At the r2SCAN level, the (101) surface of RhPO4 [Pnma] shows a valence band maximum below the vacuum level of 7.11 eV.

According to r2SCAN, La2SiO5 [Cmc21] has a mass density of 5.50 g/cm^3, a ΔE vs. competing phases of 113 meV per atom and a cohesive energy per atom of 6.82 eV per atom.

At the r2SCAN+rVV10 level, B4 magnesium selenide shows a mean atomic volume of 26.1 A^3/atom.

At the HSEsol level, CuCd15Ge15BiAs32 [P-4] shows a computed band-gap energy of 0.37 eV.

At the r2SCAN level, Pb2CaSb2 [R-3m] shows an E_f of -0.52 eV per atom.

According to r2SCAN, Zr15CuBi16O56 [P1] has a mass density of 7.28 g/cm^3, a ΔE vs. competing phases of 46 meV per atom and a cohesive energy per atom of 5.71 eV per atom.

According to r2SCAN+rVV10, Sn11Mg4Te16 [P4/mmm] has a mean atomic volume of 30.7 A^3/atom.

At the r2SCAN+rVV10 level, the (0001) surface of U(HPO3)2 (uranium(IV) phosphite) [P-3m1] shows a surface energy of 0.13 J/m^2.

According to r2SCAN+rVV10, BiBa3O5 [P21/c] has a mass density of 6.66 g/cm^3, a ΔE vs. competing phases of 27 meV per atom and a cohesive energy per atom of 4.98 eV per atom.

At the r2SCAN+rVV10 level, ordered Mg0.25Cd0.75Te [I-42m] shows a net spin moment of 0.00 μ_B/atom.

According to r2SCAN+rVV10, GaSnI3 [R-3] has an E_f of -0.39 eV per atom.

According to r2SCAN, the (011) surface of Mo5TaN9 [Cm] has a surface energy of 2.19 J/m^2.

According to r2SCAN, KAl7Si2F30 [P-3] has a computed band-gap energy of 8.06 eV.

According to r2SCAN, Al2Os2Hf [I4/mmm] has a net spin moment of 0.00 μ_B/atom.

At the r2SCAN+D4 level, α-germanium selenide shows a mean atomic volume of 24.1 A^3/atom. Measurements on GeSe (Pnma) find a volume of 22.91 Å³/atom (diffraction).

At the r2SCAN+rVV10 level, In2Hf2N [P-3m1] shows a mass density of 11.11 g/cm^3, a ΔE vs. competing phases of 129 meV per atom, a cohesive energy per atom of 5.54 eV per atom and a DOS at the Fermi level of 0.50 per eV per atom.

At the r2SCAN level, GaCo3Mn2 [Cmmm] shows a bulk elastic modulus of 165 GPa.

According to r2SCAN, Y2Zr5N8 [R-3m] has an E_f of -1.82 eV per atom.

At the r2SCAN level, ordered Ti3In0.5Ga0.5 [Fm-3m] shows a mean atomic volume of 17.2 A^3/atom.

At the r2SCAN level, BeAg24Sr7F48 [P1] shows a mean atomic volume of 15.0 A^3/atom.

According to r2SCAN, Zn8Au7Ag12Rh [R3m] has a mass density of 11.94 g/cm^3, a ΔE vs. competing phases of 110 meV per atom, a cohesive energy per atom of 2.76 eV per atom and a DOS at the Fermi level of 0.29 per eV per atom.

According to r2SCAN, the (001) surface of Ac3GeS2 [Immm] has a WF of 1.87 eV.

At the r2SCAN level, the (103) surface of CoFeHf [Imma] shows a surface energy of 2.50 J/m^2.

At the HSE06 level, MoSeI [F-43m] shows a computed min. direct gap of 1.87 eV and a computed band gap with SOC of 1.70 eV.